## tetragonal CoMnLi2As2 (space group P-4m2, tetragonal)
PBE results
remark: doubtful
density of states within about 0.2 eV of the Fermi level: 0.581 states/eV per atom
spin polarisation near the Fermi level: 0.48 %
largest spin moment on one atom: 2.507 μB

## WTe2, two-dimensional structure, uniaxially strained in-plane by +1%, normal to a shortest lattice vector
PBEsol results
density of states within about 0.2 eV of the Fermi level: 0.185 states/eV per atom
energy relative to the unstrained cell: 1.285 meV/atom
uniaxial stress, positive in tension: 1.112 N/m

## trigonal AlBP2 (space group P-3m1, trigonal)
PBE+D3(BJ) results
density of states within about 0.2 eV of the Fermi level: 0.300 states/eV per atom

## tetragonal MoTa3 (space group P4/mmm, tetragonal)
LDA results
density of states within about 0.2 eV of the Fermi level: 1.097 states/eV per atom

## orthorhombic Bi2Cu3Au3 (space group Amm2, orthorhombic)
r2SCAN results
density of states within about 0.2 eV of the Fermi level: 0.351 states/eV per atom

## cubic ZnMn (space group Pm-3m, cubic)
r2SCAN results
density of states within about 0.2 eV of the Fermi level: 0.489 states/eV per atom
mean Fermi velocity: 6.374 10⁵ m/s
spin polarisation near the Fermi level: -41.07 %
largest spin moment on one atom: 3.824 μB
experimental value: Mn0.50Zn0.50 (alloy, β1, CsCl type, Pm-3m): ordered moment = 3.4 μB (for Mn, canted, total Mn moment, neutron diffraction)

## hexagonal Ni3N (space group P6322, hexagonal), (0001) in-plane biaxial strain of +2%
PBE results
density of states within about 0.2 eV of the Fermi level: 0.599 states/eV per atom
energy relative to the unstrained cell: 5.948 meV/atom
mean in-plane stress, positive in tension: 4.780 GPa

## rhombohedral Al4Ni3Co (space group R-3m, rhombohedral), (0001) in-plane biaxial strain of +3%
SCAN results
density of states within about 0.2 eV of the Fermi level: 0.534 states/eV per atom

## monoclinic Al5Ni (space group C2/m, monoclinic), +4.5% equibiaxial strain in (001), other strain components zero
PBEsol results
density of states within about 0.2 eV of the Fermi level: 0.417 states/eV per atom
mean in-plane stress, positive in tension: 8.349 GPa

## tetragonal NiPd2PtSi4 (space group P4mm, tetragonal)
r2SCAN results
remark: doubtful: the k-mesh, or the interpolation on it, may be too coarse
density of states within about 0.2 eV of the Fermi level: 0.248 states/eV per atom

## hexagonal Li6CSe (space group P-6m2, hexagonal), at 12 gigapascals
PBE+D3(BJ) results
density of states within about 0.2 eV of the Fermi level: 0.100 states/eV per atom

## hexagonal CdLi (space group P-6m2, hexagonal)
PBE+D3(BJ) results
density of states within about 0.2 eV of the Fermi level: 0.415 states/eV per atom
mean Fermi velocity: 9.483 10⁵ m/s

## β-Co
LDA results
density of states within about 0.2 eV of the Fermi level: 1.214 states/eV per atom
mean Fermi velocity: 3.541 10⁵ m/s
spin polarisation near the Fermi level: -60.70 %
shear modulus (Hill average): 127.9 GPa
Young's modulus (Hill average): 331.9 GPa
elastic constant C11: 372.9 GPa
experimental value: Young's modulus = 199.7 GPa (β (fcc), 298 K), C11 = 225 GPa (298 K); Co (hcp (A3), P63/mmc): shear modulus = 79.92 GPa

## Sr2TiNbO6 (space group P4/mmm), on the lattice of Sr2ZrNbO6
LDA results
density of states within about 0.2 eV of the Fermi level: 0.217 states/eV per atom

## orthorhombic CuNiY2Mg (space group Cmmm, orthorhombic)
LDA results
density of states within about 0.2 eV of the Fermi level: 0.713 states/eV per atom

## Ba2TiRuO6 (space group P4/mmm), on the lattice of Sr2TiRuO6
r2SCAN results
density of states within about 0.2 eV of the Fermi level: 0.358 states/eV per atom

## trigonal AlAg2Co (space group P3m1, trigonal), at 10 gigapascals
r2SCAN results
density of states within about 0.2 eV of the Fermi level: 0.343 states/eV per atom
mean Fermi velocity: 6.270 10⁵ m/s
spin polarisation near the Fermi level: -9.89 %
largest spin moment on one atom: 1.554 μB

## orthorhombic Pd2CoSi6 (space group Immm, orthorhombic)
LDA results
density of states within about 0.2 eV of the Fermi level: 0.201 states/eV per atom

## orthorhombic TaTi (space group Cmmm, orthorhombic), (001) in-plane biaxial strain of +2%
rSCAN results
density of states within about 0.2 eV of the Fermi level: 1.721 states/eV per atom
mean Fermi velocity: 3.572 10⁵ m/s
energy relative to the unstrained cell: 7.995 meV/atom
mean in-plane stress, positive in tension: 3.482 GPa

## cubic Cu (space group Fm-3m, cubic)
LDA results
density of states within about 0.2 eV of the Fermi level: 0.286 states/eV per atom
mean Fermi velocity: 11.21 10⁵ m/s

## tetragonal Si3C (space group P-4m2, tetragonal)
LDA results
density of states within about 0.2 eV of the Fermi level: 0.156 states/eV per atom
mean Fermi velocity: 4.162 10⁵ m/s

## orthorhombic PtCu2 (space group Immm, orthorhombic)
AM05 results
density of states within about 0.2 eV of the Fermi level: 0.419 states/eV per atom
mean Fermi velocity: 6.411 10⁵ m/s

## PbGeCTe, two-dimensional structure, under an in-plane biaxial strain of -1%
PBEsol results
remark: doubtful
density of states within about 0.2 eV of the Fermi level: 0.217 states/eV per atom

## hexagonal WTiGe (space group P-62m, hexagonal)
LDA (VWN) results
density of states within about 0.2 eV of the Fermi level: 0.889 states/eV per atom

## LaHg2 (space group P6/mmm)
LDA results
density of states within about 0.2 eV of the Fermi level: 0.678 states/eV per atom
mean Fermi velocity: 5.605 10⁵ m/s

## tetragonal NbVC2 (space group P4/mmm, tetragonal)
r2SCAN results
density of states within about 0.2 eV of the Fermi level: 0.517 states/eV per atom
mean Fermi velocity: 5.096 10⁵ m/s

## rhombohedral CdGeN2 (space group R3m, rhombohedral), at 12 gigapascals
PBEsol results
remark: doubtful
density of states within about 0.2 eV of the Fermi level: 0.091 states/eV per atom

## AgInBi (space group Imm2), -1% uniaxial strain along [010]
PBEsol results
density of states within about 0.2 eV of the Fermi level: 0.437 states/eV per atom
mean Fermi velocity: 9.376 10⁵ m/s
uniaxial stress, positive in tension: -0.277 GPa

## trigonal Zr3CN2 (space group P-3m1, trigonal), +1.5% equibiaxial strain in (11-20), other strain components zero
PBEsol results
density of states within about 0.2 eV of the Fermi level: 0.319 states/eV per atom
energy relative to the unstrained cell: 9.909 meV/atom
mean in-plane stress, positive in tension: 8.585 GPa

## rhombohedral Zr5C2N3 (space group R-3m, rhombohedral), (0001) in-plane biaxial strain of +1.5%
r2SCAN results
density of states within about 0.2 eV of the Fermi level: 0.242 states/eV per atom
energy relative to the unstrained cell: 8.915 meV/atom
mean in-plane stress, positive in tension: 7.580 GPa

## hexagonal ZrHfN2 (space group P-6m2, hexagonal), +2.25% equibiaxial strain in (10-10), other strain components zero
r2SCAN results
density of states within about 0.2 eV of the Fermi level: 0.270 states/eV per atom

## V2RuCoSi2 (space group R-3m), -0.5% biaxial strain in the (0001) plane
PBEsol results
density of states within about 0.2 eV of the Fermi level: 0.948 states/eV per atom
energy relative to the unstrained cell: 0.440 meV/atom
mean in-plane stress, positive in tension: -0.968 GPa